Calculated properties

r²SCAN predicts that In2GaAl3As6(100) in C2/m (20.4 Å thin film) has a density of states N(E) averaged over approximately EF ± 0.2 eV of 0.298 states/eV per atom. Experimentally, Gd2O3 (cubic D5_3, Ia-3) has a density of 7.407 g/cm³. GGA-PBE predicts that hexagonal gadolinia in P-3m1 has a lattice parameter a of 3.744 Å, a c of 5.961 Å, a density of 8.321 g/cm3, a ⟨dNN⟩ of 2.326 Å and a shortest interatomic contact of 2.252 Å. GGA-PBE gives Ru2NiSi6 in Immm a calculated bandgap of 0.00 eV. GGA-PBEsol gives a neutral Zn vacancy in Zn2GaAl3O8 in R-3m (28-atom cell, from the pure elements) a defect formation energy of 6.50 eV. PBE+D3(BJ) predicts that Rb2CdI4 in I4/mmm has an E_form of -1.33 eV/atom. GGA-PBEsol gives the (11-20) surface of Zn2STe in P3m1 (8.1 Å film) a calculated min. direct gap of 1.990 eV. DFT-LDA predicts that zinc-blende tin carbide(110) in F-43m (H-passivated thin film, t = 5.4 Å) has a conduction band minimum below the vacuum level of 2.62 eV. GGA-PBEsol gives a neutral Cd vacancy (site 2 of 2) in Cd6ZnS7 in R3 (28-atom cell) (remark: doubtful: the moment doesn't fit the electron count, so bands are partly filled on this k-mesh) a M_tot per cell of 1.248 Bohr magnetons and a maximum local spin moment of 0.133 Bohr magnetons. SevenNet-l3i5 (machine-learned potential) predicts that RuVO4(100) in Cmmm (6.5 Å thin film) has a surface energy σ of 0.92 J m⁻². r²SCAN+rVV10 predicts that a neutral N monovacancy (V_{N}) (next to 1 Al and 3 Sc) in ScAl2N3 in P63mc (48-site supercell, all Δμ = 0 relative to the elemental phases) (remark: doubtful: it includes the strain energy of another functional's geometry) has a defect formation energy of 4.67 eV. GGA-PBE gives Na4SiGeS4O2 in Cm an E_form of -1.34 eV/atom. r²SCAN gives a neutral Sc antisite on the Y site (Sc_{Y}) (site 3 of 3) in Y3Sc2GaN6 in P3m1 (36-site supercell, all Δμ = 0 relative to the elemental phases) (remark: doubtful: it includes the strain energy of another functional's geometry) a defect formation energy of -0.53 eV. GGA-PBEsol predicts that HfCoNiSi2(100) in I-4m2 (5.5 Å thin film) has a ⟨dNN⟩ of 2.311 Å, a film thickness (nucleus to nucleus) of 4.134 Å and a shortest interatomic contact of 2.166 Å. optB88-vdW predicts that a 2D sheet of PbSe (lead selenide) in Cmcm (N = 4 layers) (remark: doubtful) has an electron band mass of 0.13 m0. Experimentally, Pt (Fm-3m) has a longitudinal speed of sound of 4.08 km/s (ultrasonic), a transverse speed of sound of 1730 m/s, or 1.73 km/s (293 K) and a Debye temperature of 230 K (fcc). r²SCAN predicts that fcc platinum has a polycrystalline longitudinal sound velocity of 4.038 km s⁻¹, an isotropic aggregate VS of 1.576 km s⁻¹ and an elastic-constant Debye temperature TD of 214.2 K. r²SCAN gives Hf5Zr2N7 in R-3m a lattice parameter a of 3.203 Å and a c of 55.10 Å. PBE+D3(BJ) predicts that ZrSe3 (zirconium triselenide) in P21/m has a density of states N(E) averaged over approximately EF ± 0.4 eV of 0.145 states/eV per atom. r²SCAN predicts that Hf3Ta3BC5 in Cm has a density of states N(E) averaged over approximately EF ± 0.4 eV of 0.245 states/eV per atom. GGA-PBEsol predicts that the (100) surface of YRu2Si2 in I4/mmm (6.2 Å film) (remark: doubtful: the average over energy may be far from the value at the Fermi level itself, and can even change the other way) has a density of states N(E) averaged over approximately EF ± 0.2 eV of 0.678 states/eV per atom. rev-vdW-DF2 predicts that a 2D sheet of Ge2SbAlSe5 in P3m1 (1L) has an E_form of -0.36 eV/atom. Experimentally, Y2Si2O7 (C2/m) has a = 6.873, b = 8.97, c = 4.718 Å (298 K, on the paper's own axes). r²SCAN predicts that thortveitite-type yttrium pyrosilicate has a lattice parameter a of 6.884 Å, a cell length b of 8.991 Å, a c of 4.733 Å and a lattice parameter β (conventional cell) of 101.8 °. rev-vdW-DF2 predicts that a 2D sheet of Bi2SbGaTe6 in Cm (N = 2 layers) (remark: doubtful) has an E_vac − E_VBM of 5.08 eV. r²SCAN predicts that BaPbS2 in P21/c has an electron band mass of 0.29 m0. SevenNet-0 (machine-learned potential) predicts that Al2TaNbO8 in Immm has a K0 of 206 GPa. RPBE gives TiNiGeSi(100) in Pmn21 (5.8 Å thin film) a density of states N(E) averaged over approximately EF ± 0.2 eV of 0.777 states/eV per atom. HSE gives a thin film exposing the (11-20) face of Sr2NF (strontium nitride fluoride) (roughly 8 Å in thickness, corresponding to a {110} face of the cubic parent) a calculated bandgap of 1.17 eV. HSE06@PBE predicts that a sheet of Bi2S3 in R-3m (2 layers) has a conduction band minimum below the vacuum level of 5.13 eV. GGA-PBEsol predicts that Sn2ZrGeSi4O16 in Fmmm (remark: doubtful: the cell and its end members may not have kept one structure) has a mixing energy relative to SnGeSi2O8 and SnZrSi2O8 in the Pmmm structure of 12.08 meV/atom. r²SCAN+D3(BJ) predicts that ScCu2GaO4 in P-3m1 has an E_form of -2.03 eV/atom. MACE-MPA-0 (machine-learned potential) gives ε-iron monosilicide an average volume per atom of 10.7 Å³ per atom. PBE+D3(BJ) predicts that a 2D sheet of In3GaSe4 in Cm (1L) (remark: doubtful) has an E_vac − E_VBM of 6.00 eV. GGA-PBEsol gives WSiC2(11-20) in P63mc (4.7 Å thin film) a work function φ of 4.77 eV.